Calculated properties

| Compound | Space group | System | measured | Theory | Remark | Result |
|---|---|---|---|---|---|---|
| ordered Hf$_{0.5}$Zr$_{0.5}$O$_{2}$ | P$\bar{4}$m2 | (001) biaxial strain, ε = +1.2% | - | DFT-PBE | - | strain energy E$_{s}$ 5.267 meV/atom; average in-plane stress (tensile positive) 6.265 GPa |
| alpha-lithium gallium oxide | - | uniaxial ε_[11$\bar{2}$0] = +2.4%, ε$_{⊥}$ = 0 | - | MACE-MPA-0+D3(BJ) (machine-learned potential) | - | strain energy E$_{s}$ 4.975 meV/atom; σ (uniaxial, tension positive) 7.329 GPa |
| Ta$_{2}$AuCu intermetallic | Pmmm | - | - | MACE-MPA-0 (machine-learned potential) | without LO-TO splitting | highest phonon wavenumber at q = 0 (without LO–TO splitting) 178 cm-1 |
| wurtzite Si$_{0.5}$Ge$_{0.5}$ | P6$_{3}$mc | (11$\bar{2}$0) biaxial strain, ε = -1.2% | Si0.5Ge0.5 (diamond-type random alloy, Fd-3m): highest zone-centre phonon 490 cm⁻¹ (film, 300 K, Raman scattering) | Tersoff (force field) | without LO-TO splitting | highest phonon wavenumber at q = 0 (without LO–TO splitting) 460 cm-1 |
| MnAs$_{2}$O$_{4}$ | P4$_{2}$/mbc | - | - | PBE+U | - | maximum local spin moment 4.600 μ_B |
| calcium indium chromium oxide Ca$_{2}$InCrO$_{5}$ | Ima2 | - | - | PBE+U | - | formation energy -2.5 eV per atom |
| potassium carbide KC | F$\bar{4}$3m | - | KC (C2/m): volume 32.07 Å³/atom (diffraction) | PET-OMAD-S (machine-learned potential) | - | mean atomic volume 33 Å³/atom |
| MgZnIn4O8 | F-43m | - | - | SevenNet-0+D3(BJ) (machine-learned potential) | without LO-TO splitting | highest phonon wavenumber at q = 0 (without LO–TO splitting) 577 cm-1 |
| ordered ZnS$_{0.5}$Se$_{0.5}$ | Cm | - | - | MS2 | doubtful: it includes the strain energy of another functional's geometry | formation energy -0.7 eV per atom |
| ScSbSe$_{3}$ | - | nanosheet | - | DFT-PBEsol | - | average nearest-neighbour interatomic distance 2.693 Å; distance between the outermost atomic planes 6.636 Å; lattice parameter a 3.892 Å; unit-cell edge length b 6.818 Å; mean distance between the scandium site and the 6 closest atoms 2.735 Å |
| rock-salt zinc telluride | Fm$\bar{3}$m | - | ZnTe (F-43m): bulk modulus 50.9 GPa | PET-OMat-S (machine-learned potential) | - | bulk modulus K 56 GPa |
| SnGeBi$_{4}$Te$_{8}$ | C2/m | - | - | GFN1-xTB (tight binding) | doubtful: it relaxed to a cell whose proportions differ from the given one's by over 8% | mean atomic volume 28 Å³/atom |
| cubic potassium hexafluoromanganate | - | - | - | PBE0 | - | maximum local spin moment 2.877 μ_B |
| VTaSi2 | Pmmm | at 5 GPa | - | DFT (LDA) | - | lattice parameter a 3.326 Å; unit-cell edge length b 3.750 Å; c-axis lattice parameter 4.331 Å; density ρ 8.853 g/cc; average nearest-neighbour interatomic distance 2.506 Å; shortest bond length from V to its first coordination sphere 2.506 Å |
| Au3Cd3AlAs | Pmm2 | - | - | r2SCAN+rVV10 | - | density of states N(E) averaged over approximately E$_{F}$ ± 0.2 eV 0.270 states/eV per atom |
| GaP | R-3m | +1% biaxial strain in the (11-20) plane | - | AM05 | - | strain energy E$_{s}$ 2.280 meV/atom; average in-plane stress (tensile positive) 1.728 GPa |
| Al$_{3}$P$_{2}$As | C222$_{1}$ | - | - | PET-MAD-S 1.6 (machine-learned potential) | - | G$_{H}$ 44.89 GPa; isotropic Young's modulus in the Voigt–Reuss–Hill (VRH) scheme 112.3 GPa; maximum zone-centre vibrational frequency of the computational cell 440.4 cm-1; energy relative to the ordered I$\bar{4}$m2 structure -1.838 meV/atom; Poisson's ratio ν$_{H}$ in the Hill approximation 0.251; Vickers hardness predicted by an empirical model 6.778 GPa |
| Fe (elemental iron) | Im$\bar{3}$m | (001) biaxial strain, ε = -1.6% | unstrained Fe (Im-3m): saturation moment per atom 2.221 μB | DFT-PBE | - | total magnetic moment per atom 2.1 μ_B/atom |
| ordered TaSi$_{0.5}$Ge$_{0.5}$ | Pmm2 | [010] axis strained uniaxially by +1.5% | - | DFT-r2SCAN | - | density of states N(E) averaged over approximately E$_{F}$ ± 0.2 eV 0.330 states/eV per atom; average band velocity magnitude at E$_{F}$ 7.398 10⁵ m/s; strain energy E$_{s}$ 1.967 meV/atom; σ (uniaxial, tension positive) 2.447 GPa |
| BiCrO$_{3}$ (bismuth chromite) | R32 | [0001] axis strained uniaxially by -3% | unstrained BiCrO3 (C2/c): ordered moment 2.55 μB (for Cr, by neutron diffraction) | DFT-PBE | - | maximum local spin moment 3.022 μ_B |
| InS (indium(II) sulfide) | - | nanosheet, constrained to the InSe lattice | - | PBE0@PBE | - | theoretical VBM–CBM gap 3.3 eV |
| ordered MnSe$_{0.5}$Te$_{0.5}$ | P$\bar{4}$m2 | - | - | PW91 | not the ground state | total magnetic moment per atom 2.4 μ_B/atom |
| zinc-blende aluminium arsenide | F$\bar{4}$3m | [001] axis strained uniaxially by +1.5% | unstrained AlAs (zinc blende, F-43m): highest zone-centre phonon 363 cm⁻¹ (Raman) | PBE+D3(BJ) | without LO-TO splitting | highest phonon wavenumber at q = 0 (without LO–TO splitting) 359 cm-1 |
| Sr3In3Si2TaO14 | P321 | - | - | SevenNet-l3i5+D3(BJ) (machine-learned potential) | doubtful: the cell is unstable against strain in DFT | G$_{H}$ 10.23 GPa; isotropic Young's modulus in the Voigt–Reuss–Hill (VRH) scheme 29.61 GPa; stiffness matrix element C11 121.5 GPa; stiffness matrix element C12 81.88 GPa; stiffness matrix element C13 66.67 GPa; stiffness matrix element C33 178.2 GPa |
| ordered Ge$_{0.625}$Si$_{0.375}$ | P3m1 | (0001) biaxial strain, ε = +2% | - | DFT-HSE06 | doubtful: the step to a band edge, which was taken from another method's bands, may not hold here | theoretical VBM–CBM gap 0.5 eV |
| lithium silver antimonide LiAg$_{2}$Sb | Fm$\bar{3}$m | - | - | MACE-MPA-0 (machine-learned potential) | - | lowest optical phonon frequency at Γ (imaginary shown as negative) 75.46 cm-1 |
| Ni$_{4}$Al$_{3}$Pt intermetallic | Im$\bar{3}$m | - | - | DFT-PBEsol | - | theoretical VBM–CBM gap 0.0 eV |
| HgSn$_{2}$ intermetallic | Fm$\bar{3}$m | - | - | MACE-MPA-0 (machine-learned potential) | without LO-TO splitting | highest phonon wavenumber at q = 0 (without LO–TO splitting) 83 cm-1 |
| Au3Cu | Pm-3m | +0.5% biaxial strain in the (001) plane | - | DFT-PBE | without LO-TO splitting | highest phonon wavenumber at q = 0 (without LO–TO splitting) 151 cm-1 |
| Ge4SSe2Te | Pm | +4.5% uniaxial strain along [001] | - | rev-vdW-DF2 | - | longest S–neighbour distance in the first coordination sphere 2.531 Å; mean transverse normal strain -0.668 % |
| GeGa2Te4 | R-3m | at 3 GPa | - | DFT (LDA) | - | density of states N(E) averaged over approximately E$_{F}$ ± 0.2 eV 0.502 states/eV per atom |
| calcium iron oxide CaFeO$_{2}$ | P4/mmm | - | - | DFT-PBEsol | - | density of states N(E) averaged over approximately E$_{F}$ ± 0.2 eV 0.444 states/eV per atom; average band velocity magnitude at E$_{F}$ 3.787 10⁵ m/s; spin polarisation near the Fermi level -57.53 %; maximum local spin moment 2.494 μ_B |